CdZnSSe (Pmm2) / PBEsol / volume: 23.5 Å³ per atom
La2YCu3O6 (C2/m), on the lattice of YIn2Cu3O6 / PBEsol / mean distance to the nearest neighbour: 1.874 Å / mean distance from the La site to its 6 nearest neighbours: 2.295 Å
MgSiO3 (R3c) / r²SCAN (remark: without LO-TO splitting) / highest zone-center phonon: 859 cm⁻¹; vs lab value: MgSiO3 (R-3): highest zone-centre phonon 802 cm⁻¹ (powder, 293 K, Raman spectroscopy)
ScP2S4I (P4/mmm), P = 6 GPa / r²SCAN / lattice constant a: 4.378 Å / lattice constant c: 9.299 Å / density: 3.374 g/cm³ / mean distance to the nearest neighbour: 2.344 Å / shortest distance from S to its first shell of neighbours: 2.247 Å / longest distance from S to its first shell of neighbours: 2.247 Å
Pb2SO5 (C2/m) / PBEsol / volume: 15.5 Å³ per atom; vs lab value: volume 15.39 Å³/atom (diffraction)
MoReSn2S8 (P3m1), under biaxial strain of -2% in the (0001) plane / PBE+D3(BJ) / lattice constant a: 3.325 Å / lattice constant c: 23.74 Å / density: 5.669 g/cm³ / mean distance to the nearest neighbour: 2.477 Å / shortest distance from Mo to its first shell of neighbours: 2.440 Å / longest distance from Mo to its first shell of neighbours: 2.444 Å
ScAlP2 (P3m1) / PBEsol / elastic constant C13: 60.74 GPa / elastic constant C33: 102.3 GPa / elastic constant C44: 8.25 GPa / Poisson's ratio (Hill average): 0.405 / longitudinal speed of sound in a polycrystal: 6.194 km/s / transverse speed of sound in a polycrystal: 2.473 km/s
K2TaNbO6 (Pm), +4.5% uniaxial strain along [001], other dimensions held / PBEsol / mean distance to the nearest neighbour: 2.092 Å / shortest distance from O to its first shell of neighbours: 1.858 Å / longest distance from O to its first shell of neighbours: 2.322 Å
Co2Pd (I4/mcm) / PBEsol / density of states within about 0.2 eV of the Fermi level: 1.237 states/eV per atom / spin polarisation near the Fermi level: -76.86 % / largest spin moment on one atom: 1.893 μB
AgBiF4 (R-3m) / LDA / static dielectric constant: 16.2
Cd4SeTe3 (Cm) / AM05 / energy relative to the Pm structure: 0.74 meV/atom
Au (Fm-3m) / PBEsol / density of states within about 0.2 eV of the Fermi level: 0.284 states/eV per atom / mean Fermi velocity: 13.36 10⁵ m/s
SiO2 (C222_1) / LDA / calculated smallest direct gap: 5.499 eV; vs lab value: SiO2 (P42/mnm): optical gap 8.75 eV (single crystal, 290 K, optical absorption threshold)
NbMo (Cmmm) / BLYP / volume: 17.5 Å³ per atom
ordered In0.25Al0.75As (Cm) / HSE06 / calculated band gap: 2.00 eV
Ba2TiSnO6 (Pmm2) / optB86b-vdW / electron effective mass: 0.36 electron masses
MgCdSn2O6 (R3) / PBEsol / hole mass (harmonic mean over directions): 2.276 m_e
GeSSe (P3m1) / PET-OMat-S+D3(BJ) (machine-learned potential) / shear modulus (Hill average): 17.76 GPa / Young's modulus (Hill average): 45.90 GPa / elastic constant C11: 112.5 GPa / elastic constant C12: 43.78 GPa / elastic constant C13: 16.84 GPa / elastic constant C33: 30.51 GPa
Hf3Au4 (R-3) / r²SCAN / density: 16.42 g/cm³ / mean distance to the nearest neighbour: 2.778 Å / lattice constant a: 12.75 Å / lattice constant c: 5.706 Å / mean distance from the Hf site to its 10 nearest neighbours: 2.960 Å
In2Ga3N2As3 (Imm2), uniaxial strain ε = -0.5% along [100] / PET-MAD-S 1.6 (machine-learned potential) / energy relative to the unstrained cell: 0.179 meV/atom / uniaxial stress, positive in tension: -0.594 GPa
ScYAl2O6 (P-3m1) / PET-OMat-S (machine-learned potential) / volume: 11.3 Å³ per atom
rock-salt ZrN, uniaxial strain ε = +0.75% along [001] / PBEsol / volume: 11.9 Å³ per atom; vs lab value: unstrained ZrN (Fm-3m): volume 11.99 Å³/atom (diffraction)
cubic CsPbCl3 (Pm-3m) / PBEsol / volume: 35.4 Å³ per atom; vs lab value: volume 35.22 Å³/atom (diffraction)
Au5FBr4 (I4/mmm) / SevenNet-0 (machine-learned potential) (remark: doubtful: it relaxed to a cell whose proportions differ from the given one's by over 8%) / formation energy: -0.06 eV per atom